Computed values

Task: estimate the PBEsol result for orthorhombic Ni3Fe5 in C222 (biaxial ε_∥ = +2%, (001) plane).
Answer: density of states N(E) averaged over approximately E_F ± 0.2 eV 0.880 states/eV per atom, spin polarization near the Fermi level -52.19 %, maximum site-projected spin moment 2.587 μB, strain energy 9.623 meV atom⁻¹ and average of the two in-plane principal stresses (tension taken as positive) 7.178 GPa

Q: What does PET-MAD-S 1.6 (machine-learned potential) give for tetragonal ZrS in P4/nmm (biaxial ε_∥ = -1%, (100) plane)?
A: The mean atomic volume is 18.4 A^3/atom.
Measurements on unstrained ZrS (P4/nmm) find a volume of 19.88 Å³/atom (diffraction).

Task: estimate the LDA result for a free-standing 2D crystal of Cs2O.
Answer: calculated direct band gap 1.210 eV

Task: estimate the PW91 result for cubic MnSc2S4 in Fd-3m (uniaxially strained by -0.8% along [001]).
Answer: maximum site-projected spin moment 4.486 μB
Experiment gives unstrained MnSc2S4 (cubic spinel, Fd-3m) an ordered moment of 5.27 μB (single crystal, for Mn, 1.38 K, single-crystal neutron diffraction refinement).